Calculated properties

hafnium zirconate [P-42_1m]
functional: PBE
remark: without LO-TO splitting
top zone-centre optical mode: 764 1/cm

MgCu2Zn3O6 [R3]
functional: SevenNet-l3i5 (machine-learned potential)
elastic stiffness constant C44: 21.63 GPa

IrCu [P63/mmc]
functional: SevenNet-l3i5 (machine-learned potential)
elastic stiffness constant C44: 45.56 GPa
polycrystalline Poisson's ratio ν (Hill average): 0.360
longitudinal wave speed c_L in a polycrystal: 4.639 km/s
v_t (polycrystal): 2.168 km/s
Debye temperature (elastic): 304.1 K

rhombohedral BiAlO3 [R3c], -3% biaxial strain in the (0001) plane
functional: RPBE
m_h* (harmonic average over directions): 1.786 m0

ZrSSe, atomically thin sheet
functional: r²SCAN
lowest Γ-point phonon frequency excluding acoustic modes (imaginary reported as negative): 59.51 1/cm

BiAsSe2Te, atomically thin sheet, isotropic in-plane strain of -1%
functional: PBE
remark: doubtful
valence band maximum below the vacuum level: 5.8 eV

BaCaMgTeO6 [F-43m]
functional: r²SCAN
m_h* (harmonic average over directions): 1.185 m0

GaS [Fm-3m]
functional: LDA
mean atomic volume: 17 Å3/atom
experiment: GaS (P63/mmc): volume = 21.57 Å³/atom (diffraction)